Calculated properties

compound & symmetry & system & method & remark & result & experiment \\
\hline
rutile-type zirconia & - & - & GW (G₀W₀@LDA) & - & calculated bandgap energy 5.21 eV & ZrO2 (P21/c): band gap 5.5 eV \\
SiV & Fm$\bar{3}$m & - & GGA-PBEsol & - & volume per atom 14.1 Å3/atom & - \\
CoFe$_{2}$Pd & R3m & - & GGA-PBE & - & electronic DOS in a window of about ±0.2 eV centered on the Fermi energy 0.898 states/eV per atom; mean magnitude of the group velocity on the Fermi surface 2.845 10⁵ m/s; spin polarization P close to the Fermi level -65.39 %; maximum local spin moment 2.828 μB & - \\
Ti7C3N4 & I4mm & +1% biaxial strain in the (001) plane & GGA-PBEsol & - & volume per atom 9.7 Å3/atom & - \\
GaIn$_{5}$N$_{6}$ & Cm & uniaxially strained by -1.6% along [001] & MACE-MPA-0 (machine-learned potential) & - & E$_{strain}$ 1.686 meV per atom; uniaxial stress σ (positive in tension) -2.173 GPa & - \\
NbSb$_{2}$W & P$\bar{6}$m2 & - & MACE-MPA-0 (machine-learned potential) & doubtful: it relaxed to a cell whose proportions differ from the given one's by over 8% & G$_{VRH}$ 60.73 GPa; polycrystalline Young's modulus (Hill) 160.6 GPa; stiffness matrix element C11 208.1 GPa; stiffness matrix element C12 83.19 GPa; stiffness matrix element C13 173.2 GPa; stiffness matrix element C33 251.5 GPa & - \\
Ge$_{2}$HfO$_{8}$Zr & I$\bar{4}$ & - & MACE-MPA-0 (machine-learned potential) & - & stiffness matrix element C44 72.73 GPa; Hill-averaged Poisson ratio 0.312; longitudinal acoustic velocity (polycrystalline average) 6.869 km/s; v$_{t}$ (polycrystal) 3.591 km/s; elastic Debye temperature θ$_{D}$ 542.6 K & - \\
GaNW$_{3}$ & Pm$\bar{3}$m & - & PET-OMat-S (machine-learned potential) & - & volume per atom 14.0 Å3/atom & - \\
Co$_{3}$IrRh$_{2}$ & Cm & shear strain of +6.75% between the [010] and [001] directions & GGA-PBEsol & - & electronic DOS in a window of about ±0.2 eV centered on the Fermi energy 1.361 states/eV per atom; spin polarization P close to the Fermi level 7.01 %; maximum local spin moment 1.592 μB; E$_{strain}$ 21.87 meV per atom; shear stress 8.341 GPa & - \\
AlBP$_{2}$ & R3m & - & GGA-PBEsol & - & K$_{0}$ 108 GPa & - \\
BiPSe$_{2}$Te & - & sheet & HSE & doubtful & E$_{vac}$ − E$_{CBM}$ 4.60 eV & - \\
HfO$_{5}$W & Pmn2$_{1}$ & (100) biaxial strain, ε = +2% & HSE06@PBE & - & calculated bandgap energy 2.75 eV & - \\
C$_{3}$Ge$_{2}$PbSi$_{4}$ & R3m & pressurized to 6 GPa & r²SCAN & - & electronic DOS in a window of about ±0.2 eV centered on the Fermi energy 0.152 states/eV per atom & - \\
N$_{2}$ScY & P4/mmm & - & LDA & - & K$_{0}$ 196 GPa & - \\
GeSi$_{2}$Sn & P$\bar{4}$m2 & - & MACE-MPA-0 (machine-learned potential) & without LO-TO splitting & ω$_{max}$(Γ) 320 cm⁻¹ & - \\
Co$_{2}$Fe$_{5}$Ni$_{3}$ & P2/m & - & SCAN & doubtful: it includes the strain energy of another functional's geometry & formation enthalpy -0.08 eV atom⁻¹ & - \\
zirconium disulfide (ZrS$_{2}$) & - & sheet & LDA & - & calculated min. direct gap 1.578 eV & - \\
WMoP2Br2 & P-6m2 & - & PBE+D3(BJ) & - & electronic DOS in a window of about ±0.2 eV centered on the Fermi energy 0.915 states/eV per atom & - \\
O$_{4}$VW & Pmma & uniaxially strained by +0.5% along [100] & GGA-PBE & - & volume per atom 17.5 Å3/atom & - \\
Cd3ZnS4 & P3m1 & - & GGA-PBE & - & volume per atom 24.8 Å3/atom & - \\
TaTiO4 & P-421m & - & GGA-PBEsol & doubtful & electronic DOS in a window of about ±0.4 eV centered on the Fermi energy 0.468 states/eV per atom; spin polarization P close to the Fermi level 47.00 % & - \\
In2AlN3 & I-4m2 & - & GGA-PBE & - & stiffness matrix element C13 117.5 GPa; stiffness matrix element C33 192.8 GPa; stiffness matrix element C44 93.69 GPa & - \\
wurtzite ZnTe & P63mc & - & PBEsol+D3(BJ) & - & K$_{0}$ 59 GPa & ZnTe (F-43m): bulk modulus 50.9 GPa \\
LiNaNbO$_{6}$Ta & R3 & uniaxially strained by +1.2% along [0001] & HSE06@PBE & - & calculated min. direct gap 6.203 eV & - \\
InScO3 & R-3 & - & GGA-PBEsol & - & crystallographic density D$_{x}$ 5.667 g/cm3; average nearest-neighbor distance 2.075 Å; lattice parameter a 5.418 Å; unit cell dimension c 14.37 Å; average of the 6 shortest interatomic distances from the Sc site 2.124 Å & - \\
CSi$_{3}$ & R3m & - & LDA & - & volume per atom 14.0 Å3/atom & - \\
WTe2 & - & sheet, -1.5% uniaxial strain along a shortest lattice vector & GGA-PBEsol & - & ionization potential (IP) 4.73 eV & - \\
C$_{2}$GeSi & Amm2 & - & rev-vdW-DF2 & - & crystallographic density D$_{x}$ 3.539 g/cm3; average nearest-neighbor distance 1.812 Å; lattice parameter a 6.741 Å; unit cell dimension b 6.332 Å; unit cell dimension c 10.97 Å & - \\
AlCuIr & Imma & pressurized to 12 GPa & LDA & - & electronic DOS in a window of about ±0.2 eV centered on the Fermi energy 0.489 states/eV per atom & - \\
MnP-type PtGe & Pnma & - & r²SCAN & - & electronic DOS in a window of about ±0.2 eV centered on the Fermi energy 0.234 states/eV per atom & - \\
Mg$_{3}$O$_{5}$Zn$_{2}$ & R$\bar{3}$m & uniaxially strained by -1% along [1$\bar{1}$00] & rigid-ion Morse (force field) & - & volume per atom 9.3 Å3/atom & - \\
LiZnP & F-43m & +0.75% uniaxial strain along [110] & PET-MAD-S 1.6 (machine-learned potential) & - & E$_{strain}$ 0.408 meV per atom; uniaxial stress σ (positive in tension) 1.055 GPa & - \\